LuNiC2 (P4/nmm) by r2SCAN meta-GGA -> bulk modulus 192 GPa
silicon dioxide (I-43m) by r2SCAN meta-GGA -> bulk modulus 20 GPa; vs lab value: SiO2 (amorphous, fused quartz): bulk modulus = 36.4 GPa (ultrasonic)
InAg2LiF6 (Fm-3m) by r2SCAN meta-GGA -> bulk modulus 67 GPa
CsScSe2 (R-3m) by r2SCAN meta-GGA -> bulk modulus 42 GPa
Pt2LaB (P6222) by r2SCAN meta-GGA -> bulk modulus 136 GPa
IrLiK2F6 (Fm-3m) by r2SCAN meta-GGA -> bulk modulus 57 GPa
dinickel boride (I4/mcm) by GGA-PBE -> bulk modulus 252 GPa; vs lab value: bulk modulus = 236.8 GPa (powder, high-pressure X-ray diffraction)
VLiSi2O6 clinopyroxene (C2/c) by GGA-PBE -> bulk modulus 119 GPa
vanadia (P21/m) by r2SCAN+rVV10 -> bulk modulus 39 GPa; vs lab value: V2O5 (Pmmn): bulk modulus = 50 GPa
CsAl3F10 (Immm) by r2SCAN+rVV10 -> bulk modulus 59 GPa
WNi2Ir (Pmn21) by r2SCAN meta-GGA -> bulk modulus 304 GPa
potassium magnesium carbonate (R-3m) by r2SCAN+rVV10 -> bulk modulus 70 GPa; vs lab value: bulk modulus = 57 GPa (single crystal, synchrotron single-crystal XRD in a diamond-anvil cell)
Ni3Zr4S8 (Cm) by r2SCAN meta-GGA -> bulk modulus 97 GPa
BePtCa (P63/mmc), treated as non-magnetic by r2SCAN meta-GGA -> bulk modulus 81 GPa
rubidium tetraselenotungstate (Pnma) by r2SCAN+rVV10 -> bulk modulus 17 GPa
YBeGa (P-6m2), no spin by r2SCAN meta-GGA -> bulk modulus 83 GPa
PbLiF3 (R-3) by r2SCAN+rVV10 -> bulk modulus 21 GPa
Be4MnV (F-43m) by r2SCAN meta-GGA -> bulk modulus 120 GPa
Al3O7P (R3m) by r2SCAN meta-GGA -> bulk modulus 188 GPa
Mn3P3N8 (R-3m) by GGA-PBE -> bulk modulus 285 GPa
ThCe3O8 (Cmmm) by r2SCAN meta-GGA -> bulk modulus 193 GPa
orthorhombic perovskite rubidium niobate by r2SCAN+rVV10 -> bulk modulus 109 GPa
RhRuCaP2 (P4/nmm) by r2SCAN meta-GGA -> bulk modulus 114 GPa
LiGd2Al (Fm-3m) by r2SCAN meta-GGA -> bulk modulus 46 GPa